Q: What does PBE+D3(BJ) give for Mo1 S8 W3 (#44) (-4.5% uniaxial strain along [100])?
A: The longest W bond length in the first coordination shell is 2.419 Å and the average lateral strain is 0.719 %.

Task: estimate the PBE result for AlInO3 (R3c) (at 5 GPa).
Answer: electron effective mass 0.29 m_e

Q: What does r2SCAN give for O4 Ti1 V1 (#44) (remark: doubtful: it includes the strain energy of another functional's geometry)?
A: The relative energy E_rel (reference: I-4m2 structure) is -15.23 meV atom⁻¹.

Task: estimate the PBEsol result for Mg1 O3 Zn2 (#156).
Answer: formation enthalpy -1.90 eV atom⁻¹

Q: What does r2SCAN give for NaLaZr2O6 (Pmma) (+3.6% biaxial strain in the (010) plane)?
A: The E(ε) − E(0) is 33.28 meV atom⁻¹ and the average in-plane stress (tensile positive) is 10.60 GPa.

Task: estimate the SevenNet-0 (machine-learned potential) result for Cu1 Hf5 Sn3 (#193) (+2% biaxial strain in the (0001) plane).
Answer: E(ε) − E(0) 9.482 meV atom⁻¹ and average in-plane stress (tensile positive) 3.633 GPa

Q: What does LDA give for lead fluorosilicate (PbSiF₆) (#148) (-1% biaxial strain in the (10-10) plane)?
A: The c-axis lattice parameter is 13.80 Å, the crystal density is 5.839 g cm⁻³, the average distance from each atom to its closest neighbor is 1.778 Å, the shortest bond length from Pb to its first coordination sphere is 2.459 Å, the longest Pb bond length in the first coordination shell is 2.470 Å and the strain perpendicular to the (10-10) plane is 1.130 %.

Q: What does HSE06 give for MgZnO2 (Cmmm)?
A: The computed smallest valence-to-conduction band gap at the same k-point is 3.645 eV.
Experimentally, MgZnO2 (alloy, P63mc) has a band gap of 4.5 eV (film).

Q: What does PBEsol give for Li1 Na5 S6 (#38) (+0.8% biaxial strain in the (010) plane)?
A: The computed smallest valence-to-conduction band gap at the same k-point is 1.560 eV.

Task: estimate the HSE06@PBE result for zinc phosphide (Zn₃P₂) (#206) (at 15 GPa).
Answer: computed smallest valence-to-conduction band gap at the same k-point 0.863 eV
As measured, Zn3P2 (P42/nmc) at ambient pressure has a band gap of 1.5 eV (300 K, direct).

Task: estimate the PBE result for Al2 Nb1 O8 Ta1 (#8) (-1.5% biaxial strain in the (001) plane).
Answer: electron effective mass 1.47 m_e

Q: What does SCAN give for hexagonal diamond silicon (#194) (+2.4% uniaxial strain along [1-100])?
A: The computed smallest valence-to-conduction band gap at the same k-point is 1.069 eV.
In the lab, unstrained Si (Fd-3m) shows a smallest direct gap of 3.37 eV (0 K, at Gamma point).

Q: What does PET-OMat-S (machine-learned potential) give for In1 Pt1 (#221) (on the lattice of InRh)?
A: The arithmetic mean of the Voigt and Reuss shear moduli is 37.56 GPa, the VRH Young's modulus is 105.8 GPa, the stiffness matrix element C11 is 214.8 GPa, the stiffness matrix element C12 is 183.5 GPa, the stiffness matrix element C44 is 66.57 GPa and the Poisson's ratio ν_H in the Hill approximation is 0.409.

Q: What does PBEsol give for CdSiCS (P3m1)?
A: The electronic density of states near the Fermi level (within about 0.2 eV) is 0.427 states/eV per atom and the avg. Fermi velocity v_F is 3.160 10⁵ m/s.

Task: estimate the optB88-vdW result for rutile-type iridium oxide.
Answer: stiffness matrix element C33 620.0 GPa, stiffness matrix element C44 100.2 GPa and Poisson's ratio ν_H in the Hill approximation 0.361

Q: What does SevenNet-l3i5 (machine-learned potential) give for rhombohedral Al4C3 (R-3m) (+1.2% biaxial strain in the (11-20) plane)?
A: The E(ε) − E(0) is 3.434 meV atom⁻¹ and the average in-plane stress (tensile positive) is 3.918 GPa.

Task: estimate the TPSS result for C2 Hf1 N3 Nb4 (#160) (at 8 GPa).
Answer: electronic density of states near the Fermi level (within about 0.2 eV) 0.335 states/eV per atom

Task: estimate the r2SCAN result for Hf1 N8 Ti7 (#10) (-1.5% biaxial strain in the (100) plane).
Answer: cell volume per atom 9.6 Å^3/atom

Task: estimate the rev-vdW-DF2 result for SnGeTe2 (Pmn21) (remark: doubtful).
Answer: electronic density of states near the Fermi level (within about 0.2 eV) 0.039 states/eV per atom

Q: What does PBE+D3(BJ) give for wurtzite CuCl (P63mc) (+1% uniaxial strain along [1-100])?
A: The computed smallest valence-to-conduction band gap at the same k-point is 1.070 eV.
Experiment gives unstrained CuCl (F-43m) a band gap of 3.4 eV (direct).

Task: estimate the revPBE result for Ag2CuSn (P21/m).
Answer: electronic density of states near the Fermi level (within about 0.2 eV) 0.247 states/eV per atom

Q: What does PBE give for Mo1 S8 Ti3 (#187) (+1.6% uniaxial strain along [11-20]) (remark: doubtful)?
A: The electronic density of states near the Fermi level (within about 0.4 eV) is 0.269 states/eV per atom.

Q: What does PBE give for La1 Ni2 Zn1 (#194)?
A: The electronic density of states near the Fermi level (within about 0.4 eV) is 0.666 states/eV per atom.

Q: What does SevenNet-l3i5 (machine-learned potential) give for Ge3 Hf3 N8 (#166)?
A: The arithmetic mean of the Voigt and Reuss shear moduli is 103.2 GPa, the VRH Young's modulus is 260.7 GPa, the stiffness matrix element C11 is 332.3 GPa, the stiffness matrix element C12 is 107.4 GPa, the stiffness matrix element C13 is 108.2 GPa and the stiffness matrix element C33 is 340.9 GPa.

Task: estimate the PBEsol result for Hf1 O6 Pb1 Sr1 Ti1 (#82) (-2% biaxial strain in the (100) plane).
Answer: c-axis lattice parameter 7.901 Å, crystal density 8.245 g cm⁻³, average distance from each atom to its closest neighbor 2.075 Å, shortest bond length from O to its first coordination sphere 1.914 Å, longest O bond length in the first coordination shell 2.061 Å and strain perpendicular to the (100) plane 1.693 %

Q: What does PBE+D3(BJ) give for S4 Se4 V1 W3 (#187)?
A: The net magnetic moment μ is 0.06 μB per atom.

Task: estimate the PBE result for Hf2 O6 Rb1 Sc1 (#38).
Answer: formation enthalpy -3.11 eV atom⁻¹

Q: What does WC give for Mn1 O6 Sn1 Ti2 (#146)?
A: The largest local magnetic moment (spin contribution) is 4.085 μ_B.

Task: estimate the MACE-MPA-0 (machine-learned potential) result for Pb2 S3 Se3 Sn4 (#10) (+0.8% biaxial strain in the (001) plane).
Answer: cell volume per atom 27.4 Å^3/atom

Task: estimate the r2SCAN+D4 result for I1 K3 S1 (#146).
Answer: Debye temperature (elastic) 151.7 K

Task: estimate the PBE+D3(BJ) result for O2 Sn1 Zn1 (#99).
Answer: computed smallest valence-to-conduction band gap at the same k-point 1.781 eV

Task: estimate the WC result for a sheet of tellurium monoiodide (TeI) (-0.75% biaxial strain in its plane).
Answer: E_vac − E_VBM 5.34 eV